Simulation summary

Formula, Symmetry, Case, lab value, Theory, Remark, Result
In3GaSb4, R3m, -, -, MACE-MPA-0 (machine-learned potential), -, incompressibility 43 GPa
SiGe, P3m1, -, -, DFT (LDA), doubtful: the gap is so narrow that the bands may be inverted, direction-averaged hole mass m_h (harmonic mean) 0.141 m_0
NiFe2Cr2O8, Cmce, -, -, DFT-r2SCAN, -, largest atomic spin magnetic moment 4.030 μ_B
alpha-quartz SiO2, -, P = 16 GPa, SiO2 (P3121) at ambient pressure: volume 12.58 Å³/atom (diffraction), non-SCC DFTB (tight binding), -, volume 10 Å³/atom
β-Y2Si2O7, C2/m, -, -, HSE06@PBE, -, theoretical E_g 6.7 eV
SnGeSi6, R3m, -, -, DFT (LDA), -, elastic constant C33 174.3 GPa; elastic constant C44 51.94 GPa; Poisson's ratio from the Hill-averaged bulk and shear moduli 0.227; Vickers hardness (empirical model) 8.580 GPa; polycrystalline P-wave velocity 6.762 km/s; isotropic aggregate V_S 4.020 km/s
NiFe, Pm-3m, -, NiFe (P4/mmm): volume 11.49 Å³/atom (diffraction), DFT-PBE, -, volume 12 Å³/atom
1T-PtSSe, -, "(0001) biaxial strain, ε = +1.6%", -, DFT-PBE, doubtful, density of states N(E) averaged over approximately E_F ± 0.2 eV 0.154 states/eV per atom
RbCl, Fm-3m, at the lattice parameters of RbBr, "RbCl (Fm-3m): highest zone-centre phonon 118 cm⁻¹ (film, far-infrared transmission)", DFT-PBEsol, without LO-TO splitting, top zone-centre optical mode 75 cm^-1
SnPtSSe3, P3m1, -, -, rev-vdW-DF2, -, volume 23 Å³/atom
In5BN6, R3, -, -, MACE-MPA-0 (machine-learned potential), -, elastic constant C44 50.39 GPa; Poisson's ratio from the Hill-averaged bulk and shear moduli 0.309; polycrystalline P-wave velocity 5.311 km/s; isotropic aggregate V_S 2.791 km/s; θ_D from elastic constants 387.9 K
Ba2AgSb, Fm-3m, "(001) biaxial strain, ε = +3%", -, optB88-vdW, -, lowest zone-center optical phonon frequency (negative if imaginary) 57.12 cm^-1